At the r²SCAN level, Cd₃WN₄ in I4̄2m shows a calculated smallest valence-to-conduction band gap at the same k-point of 2.063 eV. According to HISS+SOC, KMg₄Sb₃ in P4/mmm (at 2 GPa) has a calculated smallest valence-to-conduction band gap at the same k-point of 1.433 eV. According to LDA, InAl2N3 in P-3m1 (at 3 GPa) has a calculated smallest valence-to-conduction band gap at the same k-point of 3.126 eV. At the GGA-PBEsol level, ordered Mg₀.₂₅Cd₀.₂₅Hg₀.₅Se in I4̄2m (+0.8% uniaxial strain along [100]) shows a calculated smallest valence-to-conduction band gap at the same k-point of 0.170 eV. At the TASK level, LaCuOTe in P4/nmm shows a calculated smallest valence-to-conduction band gap at the same k-point of 1.950 eV. When it is measured, the band gap is 2.31 eV (P4/nmm, 298 K, bulk). According to HSE06, ordered MgSe₀.₁₂₅S₀.₁₂₅Te₀.₇₅ in Pm (+1% uniaxial strain along [010]) has a calculated smallest valence-to-conduction band gap at the same k-point of 3.293 eV, an E_strain of 0.382 meV atom⁻¹ and an axial stress under uniaxial loading (tensile positive) of 0.391 GPa. According to GW (G0W0 from PBE), Ca₂HgO₂Cl₂ in C2/m has a calculated smallest valence-to-conduction band gap at the same k-point of 5.625 eV. At the BLYP level, zinc-blende boron phosphide in F4̄3m (+2% uniaxial strain along [110]) shows a calculated smallest valence-to-conduction band gap at the same k-point of 3.258 eV. In the lab, BP (F-43m) shows a smallest direct gap of 4.25 eV (film, photo- and electroreflectance). According to evGW0@r²SCAN, TlCu₂InCl₆ in R3̄ (at 1 GPa) has a calculated smallest valence-to-conduction band gap at the same k-point of 3.394 eV. According to HSE06+D3(BJ), In3GaSe3S in Cm (at 4 GPa) has a calculated smallest valence-to-conduction band gap at the same k-point of 1.450 eV. According to mTASK, ordered Cd₀.₂Hg₀.₄Zn₀.₄Te in R3m has a calculated smallest valence-to-conduction band gap at the same k-point of 0.765 eV. According to HSE06, NaLuBi₂O₆ in R3 has a calculated smallest valence-to-conduction band gap at the same k-point of 1.969 eV and a harmonic average of the effective mass of holes over crystal directions of 1.201 m₀. According to RS-DDH, SrTiN2 in P4/nmm has a calculated smallest valence-to-conduction band gap at the same k-point of 1.629 eV. Experiment gives it a band gap of 1.63 eV (polycrystal, optical absorption edge). According to DD-RSH-CAM, sodium lanthanum titanate in C2/m has a calculated smallest valence-to-conduction band gap at the same k-point of 7.150 eV. At the HSE06 level, pyrite-type SiN₂ (+0.5% uniaxial strain along [110]) shows a calculated smallest valence-to-conduction band gap at the same k-point of 7.319 eV. According to B1WC, GaAl₂P₃ in Pmn2₁ has a calculated smallest valence-to-conduction band gap at the same k-point of 2.271 eV.